Simulation summary

CrSnF6 in R-3, on the lattice of CuSnF6 by PBEsol -> DOS within ~0.2 eV of E_F 0.433 states/eV per atom, spin polarization near E_F 7.00 %
Cr2FeRuN in #123, +2% biaxial strain in the (110) plane, other dimensions held by PBEsol -> DOS within ~0.2 eV of E_F 1.256 states/eV per atom, elastic strain energy 18.54 meV per atom, mean in-plane stress σ_∥ (positive = tensile) 13.53 GPa
AgAl in #187, +0.8% uniaxial strain along [0001] by LDA -> DOS within ~0.2 eV of E_F 0.265 states/eV per atom, average electron speed at the Fermi level 9.793 10⁵ m/s
Ag2Te in #216, at 0.5 GPa by PBE (remark: doubtful: the average over energy may be far from the value at the Fermi level itself, and can even change the other way) -> DOS within ~0.2 eV of E_F 0.112 states/eV per atom
ZrTa2Ge2Si4 in #5 by PBE -> DOS within ~0.2 eV of E_F 0.230 states/eV per atom
half-Heusler NiZnSb by PBE -> DOS within ~0.2 eV of E_F 0.367 states/eV per atom, average electron speed at the Fermi level 8.653 10⁵ m/s
rock-salt CrN in Fm-3m by PBEsol (remark: not the ground state) -> DOS within ~0.2 eV of E_F 1.152 states/eV per atom, average electron speed at the Fermi level 2.517 10⁵ m/s, spin polarization near E_F 55.10 %, Hill shear modulus 98.62 GPa, Young's modulus (Voigt–Reuss–Hill average) 254.4 GPa, elastic constant C11 433.2 GPa; vs experiment: Young's modulus 400 GPa (298 K); CrN (Fm-3m): C11 540 GPa (film, X-ray diffraction strain analysis of a polycrystalline coating)
SnHgSeTe in P4/mmm by PBEsol -> DOS within ~0.2 eV of E_F 0.260 states/eV per atom, average electron speed at the Fermi level 7.855 10⁵ m/s
NbAg7 in #229 by LDA (VWN) -> DOS within ~0.2 eV of E_F 1.643 states/eV per atom
IrCuAl in #216 by r2SCAN -> DOS within ~0.2 eV of E_F 0.420 states/eV per atom, average electron speed at the Fermi level 5.273 10⁵ m/s
HfMoCN in #156, -3% biaxial strain in the (0001) plane by PBE -> DOS within ~0.2 eV of E_F 0.343 states/eV per atom, average electron speed at the Fermi level 3.723 10⁵ m/s
TaHf2N3 in #187, on the lattice of TaNb2N3 by AM05 -> DOS within ~0.2 eV of E_F 0.510 states/eV per atom
PdPtSeTe in #25 by r2SCAN (remark: doubtful) -> DOS within ~0.2 eV of E_F 0.134 states/eV per atom
PbSnO2S in #123 by r2SCAN (remark: doubtful) -> DOS within ~0.2 eV of E_F 0.026 states/eV per atom
CoNiGeSi in P21 by PBEsol -> DOS within ~0.2 eV of E_F 0.443 states/eV per atom
Zr2NbN3 in Immm by WC -> DOS within ~0.2 eV of E_F 0.367 states/eV per atom
Fe3Pd in #187 by revPBE -> DOS within ~0.2 eV of E_F 1.229 states/eV per atom, average electron speed at the Fermi level 2.140 10⁵ m/s, spin polarization near E_F -62.95 %, highest spin moment of any atom 2.607 μ_B
HfZr2VN4 in Pmm2, on the lattice of HfZr2TiN4 by rSCAN -> DOS within ~0.2 eV of E_F 0.332 states/eV per atom, spin polarization near E_F 13.90 %, highest spin moment of any atom 2.015 μ_B
PdNiGe2 in #31, +2% uniaxial strain along [001] by LAK -> DOS within ~0.2 eV of E_F 0.296 states/eV per atom
TiMoSi4 in Amm2 by rev-vdW-DF2 -> DOS within ~0.2 eV of E_F 0.582 states/eV per atom
TaMoS2Te2 in P-6m2 by PBE+D3(BJ) -> DOS within ~0.2 eV of E_F 0.586 states/eV per atom
SnMoSe4 in P2/m by LDA -> DOS within ~0.2 eV of E_F 0.539 states/eV per atom
Cr2Se3 in #148, +0.75% uniaxial strain along [0001] by PBEsol -> DOS within ~0.2 eV of E_F 0.138 states/eV per atom, highest spin moment of any atom 2.537 μ_B, elastic strain energy 0.194 meV per atom, applied uniaxial stress (σ > 0 for tension) 0.493 GPa; vs experiment: unstrained Cr2Se3 (R-3): ordered moment 2.6 μB (for Cr, 6.5 K, quoted from the magnetic structure study of Adachi et al.)
Gd2Pd2Pb in #127 by LDA (VWN) -> DOS within ~0.2 eV of E_F 0.640 states/eV per atom, spin polarization near E_F -1.92 %, highest spin moment of any atom 6.926 μ_B